Simulation summary

Task: estimate the PET-OMat-S (machine-learned potential) result for InSnSe3 (P-1).
Answer: Hill shear modulus 13.39 GPa, Hill-averaged Young's modulus 33.04 GPa, Poisson's ratio from the Hill-averaged bulk and shear moduli 0.233, aggregate compressional wave velocity VP 2.722 km/s, polycrystalline transverse sound velocity 1.605 km/s and Debye temperature derived from elastic moduli 170.3 K

Task: estimate the MACE-MPA-0+D3(BJ) (machine-learned potential) result for Au4In4Te7Se (Cm).
Answer: Hill shear modulus 10.78 GPa, Hill-averaged Young's modulus 28.77 GPa, highest Γ-point phonon frequency of the simulation cell 214.3 1/cm, ΔE_mix vs. I-42m AuInTe2 and I-42m AuInSe2 2.016 meV/atom, Poisson's ratio from the Hill-averaged bulk and shear moduli 0.334 and aggregate compressional wave velocity VP 2.470 km/s

Task: estimate the Stillinger-Weber (force field) result for CdHgZn6Te3Se5 (Cm).
Answer: Hill shear modulus 28.48 GPa, Hill-averaged Young's modulus 74.79 GPa, highest Γ-point phonon frequency of the simulation cell 313.0 1/cm, ΔE_mix vs. Cm CdHgZn6Te8 and Cm CdHgZn6Se8 22.30 meV/atom, Poisson's ratio from the Hill-averaged bulk and shear moduli 0.313 and aggregate compressional wave velocity VP 4.210 km/s

Q: What does PET-OMat-S (machine-learned potential) give for CuPSe (Pnma, orthorhombic)?
A: The Hill shear modulus is 27.46 GPa, the Hill-averaged Young's modulus is 72.84 GPa, the Poisson's ratio from the Hill-averaged bulk and shear moduli is 0.327, the aggregate compressional wave velocity VP is 4.687 km/s, the polycrystalline transverse sound velocity is 2.379 km/s and the Debye temperature derived from elastic moduli is 293.4 K.

Task: estimate the EAM (force field) result for Fe3Co2Pt (P-3m1).
Answer: Hill shear modulus 80.38 GPa, Hill-averaged Young's modulus 215.8 GPa, C11 377.1 GPa, C12 170.7 GPa, C13 139.5 GPa and C33 404.5 GPa

Task: estimate the MACE-MPA-0 (machine-learned potential) result for PtNiIr16 (C2/m, monoclinic).
Answer: Hill shear modulus 197.1 GPa, Hill-averaged Young's modulus 508.4 GPa, highest Γ-point phonon frequency of the simulation cell 189.1 1/cm, ΔE_mix vs. I4/mmm Ir8Pt and I4/mmm Ir8Ni 0.455 meV/atom, Poisson's ratio from the Hill-averaged bulk and shear moduli 0.290 and aggregate compressional wave velocity VP 5.565 km/s

Q: What does PET-OMat-S (machine-learned potential) give for Cu7Pt3 (C2/m, monoclinic)?
A: The Hill shear modulus is 57.54 GPa, the Hill-averaged Young's modulus is 155.6 GPa, the Poisson's ratio from the Hill-averaged bulk and shear moduli is 0.352, the aggregate compressional wave velocity VP is 4.381 km/s, the polycrystalline transverse sound velocity is 2.095 km/s and the Debye temperature derived from elastic moduli is 298.0 K.

Task: estimate the SevenNet-0 (machine-learned potential) result for BiCoRbCl6 (P312, trigonal).
Answer: Hill shear modulus 5.61 GPa, Hill-averaged Young's modulus 15.29 GPa, C11 33.06 GPa, C12 21.70 GPa, C13 13.07 GPa and C33 18.56 GPa

Task: estimate the MACE-MPA-0 (machine-learned potential) result for Pb2Mo6Nb6SiGe (R3, rhombohedral).
Answer: Hill shear modulus 79.69 GPa, Hill-averaged Young's modulus 210.7 GPa, C11 300.2 GPa, C12 145.4 GPa, C13 147.8 GPa and C33 290.4 GPa

Q: What does MACE-MPA-0 (machine-learned potential) give for SnCr4S8 (F-43m, cubic)?
A: The Hill shear modulus is 20.71 GPa, the Hill-averaged Young's modulus is 54.28 GPa, the C11 is 65.89 GPa, the C12 is 38.77 GPa, the C44 is 27.50 GPa and the Poisson's ratio from the Hill-averaged bulk and shear moduli is 0.311.

Task: estimate the PBEsol result for double perovskite CaHe2ZrF6.
Answer: Hill shear modulus 24.26 GPa, Hill-averaged Young's modulus 64.06 GPa, C11 153.3 GPa, C12 12.33 GPa and C44 9.55 GPa

Task: estimate the PBEsol result for TlHgCsCl6 (P312, trigonal).
Answer: Hill shear modulus 4.13 GPa, Hill-averaged Young's modulus 11.34 GPa, C11 26.55 GPa, C12 16.94 GPa and C13 10.50 GPa

Q: What does PET-OMat-S (machine-learned potential) give for Sn2Au3RuEr2 (P-4m2, tetragonal)?
A: The Hill shear modulus is 13.11 GPa, the Hill-averaged Young's modulus is 37.29 GPa, the highest Γ-point phonon frequency of the simulation cell is 149.9 1/cm, the Poisson's ratio from the Hill-averaged bulk and shear moduli is 0.422, the aggregate compressional wave velocity VP is 2.778 km/s and the polycrystalline transverse sound velocity is 1.020 km/s.

Q: What does PET-MAD-S 1.6 (machine-learned potential) give for WC-type VN (P-6m2)?
A: The Hill shear modulus is 259.0 GPa, the Hill-averaged Young's modulus is 602.8 GPa, the C11 is 626.4 GPa, the C12 is 140.7 GPa, the C13 is 83.67 GPa and the C33 is 832.0 GPa.
In experiments on VN (Fm-3m), the shear modulus is 159 GPa (isotropic average). In experiments on VN (NaCl type, Fm-3m), the Young's modulus is 357 GPa.

Task: estimate the MACE-MPA-0 (machine-learned potential) result for GaAu5Sc6 (Cmmm, orthorhombic).
Answer: Hill shear modulus 39.24 GPa, Hill-averaged Young's modulus 101.7 GPa, Poisson's ratio from the Hill-averaged bulk and shear moduli 0.296, aggregate compressional wave velocity VP 3.815 km/s, polycrystalline transverse sound velocity 2.055 km/s and Debye temperature derived from elastic moduli 252.8 K

Task: estimate the PET-OMat-S (machine-learned potential) result for Hf2ZrS (Cmcm, orthorhombic).
Answer: Hill shear modulus 41.36 GPa, Hill-averaged Young's modulus 111.2 GPa, Poisson's ratio from the Hill-averaged bulk and shear moduli 0.344, aggregate compressional wave velocity VP 4.087 km/s, polycrystalline transverse sound velocity 1.994 km/s and Debye temperature derived from elastic moduli 249.2 K

Task: estimate the r²SCAN result for Zn3AgBa2Sb4 (P-4m2, tetragonal).
Answer: Hill shear modulus 20.46 GPa, Hill-averaged Young's modulus 54.16 GPa, C11 73.81 GPa, C12 49.04 GPa, C13 32.29 GPa and C33 86.38 GPa

Task: estimate the MACE-MPA-0 (machine-learned potential) result for TaRhNi4 (F-43m).
Answer: Hill shear modulus 111.5 GPa, Hill-averaged Young's modulus 292.0 GPa, C11 395.6 GPa, C12 184.0 GPa, C44 115.5 GPa and Poisson's ratio from the Hill-averaged bulk and shear moduli 0.309

Q: What does PET-MAD-S 1.6 (machine-learned potential) give for BaMgAuSiGe (C2221)?
A: The Hill shear modulus is 40.81 GPa, the Hill-averaged Young's modulus is 99.79 GPa, the highest Γ-point phonon frequency of the simulation cell is 310.8 1/cm, the ΔE_mix vs. I-4m2 BaMgAuSi2 and I-4m2 BaMgAuGe2 is -0.758 meV/atom, the Poisson's ratio from the Hill-averaged bulk and shear moduli is 0.223 and the aggregate compressional wave velocity VP is 4.114 km/s.

Q: What does MACE-MPA-0 (machine-learned potential) give for rock-salt GaAs (Fm-3m)?
A: The Hill shear modulus is 35.42 GPa, the Hill-averaged Young's modulus is 91.71 GPa, the C11 is 156.1 GPa, the C12 is 33.62 GPa, the C44 is 24.14 GPa and the Poisson's ratio from the Hill-averaged bulk and shear moduli is 0.295.
Experimentally, GaAs (F-43m) has a shear modulus of 46.6 GPa, a Young's modulus of 117 GPa and a Poisson's ratio of 0.244 (isotropic average of measured elastic constants).

Q: What does PET-MAD-S 1.6 (machine-learned potential) give for Cd2SiGeP3As (P1)?
A: The Hill shear modulus is 35.45 GPa, the Hill-averaged Young's modulus is 91.09 GPa, the highest Γ-point phonon frequency of the simulation cell is 448.6 1/cm, the ΔE_mix vs. C2 Cd2Si2P3As and C2 Cd2Ge2P3As is -1.287 meV/atom, the Poisson's ratio from the Hill-averaged bulk and shear moduli is 0.285 and the aggregate compressional wave velocity VP is 5.088 km/s.

Task: estimate the SevenNet-0 (machine-learned potential) result for Zn2OS (I-42d, tetragonal).
Answer: Hill shear modulus 31.23 GPa, Hill-averaged Young's modulus 83.09 GPa, C11 108.9 GPa, C12 69.46 GPa, C13 70.38 GPa and C33 97.12 GPa

Task: estimate the PET-OMat-S (machine-learned potential) result for NbTaO5 (Cm, monoclinic).
Answer: Hill shear modulus 23.02 GPa, Hill-averaged Young's modulus 62.05 GPa, ΔE_mix vs. C2/m Nb2O5 and C2/m Ta2O5 2.493 meV/atom, Poisson's ratio from the Hill-averaged bulk and shear moduli 0.348, aggregate compressional wave velocity VP 4.692 km/s and polycrystalline transverse sound velocity 2.267 km/s

Task: estimate the MACE-MPA-0 (machine-learned potential) result for InRh5Ta4 (P4/mmm, tetragonal).
Answer: Hill shear modulus 68.24 GPa, Hill-averaged Young's modulus 183.7 GPa, C11 331.3 GPa, C12 126.6 GPa, C13 145.2 GPa and C33 289.9 GPa